DFT results

Calculations on Ru2RhNiAl4 (P4mm) with r2SCAN+rVV10 yield a formation enthalpy of -0.83 eV atom⁻¹. Calculations on Li2MoF6 (lithium hexafluoromolybdate(IV)) (P312) (-1% equibiaxial strain in (0001)) with rSCAN yield a magnetic moment of 0.22 μB/atom. Calculations on BeCd3TeSe3 (R3m) with HSE06 yield a unit-cell edge length a of 8.440 Å, a lattice constant c of 10.49 Å, a mass density of 5.471 g cm⁻³ and a mean NN distance of 2.443 Å. Experiment gives Sr5Mn5O13 (P4/m) a = 8.615, c = 3.81 Å (293 K, diffraction). With r²SCAN, we obtain for Sr5Mn5O13 (P4/m) (remark: not the ground state) a unit-cell edge length a of 8.623 Å, a lattice constant c of 3.812 Å, a mass density of 5.394 g cm⁻³ and a mean NN distance of 2.061 Å. With SG4, we obtain for Sc2InTe (P6_3/mmc) a formation enthalpy of -0.71 eV atom⁻¹. Calculations on Pb4H6Cl10Si4 (P-1) (uniaxially strained by -2.4% along [100]) with LDA yield an electron effective mass m* of 1.12 m0. Experimentally, AgInSe2 (I-42d) has a volume of 27.00 Å³/atom (diffraction). With LAK, we obtain for AgInSe2 (silver indium diselenide) (P4_2/m) a mean atomic volume of 35.5 Å³/atom. With BLYP, we obtain for Mg6Si2NF (Fm-3m) (-1.6% equibiaxial strain in (111)) an energy relative to the unstrained structure of 3.604 meV per atom and an average in-plane stress (σxx + σyy)/2 (tensile > 0) of -2.142 GPa.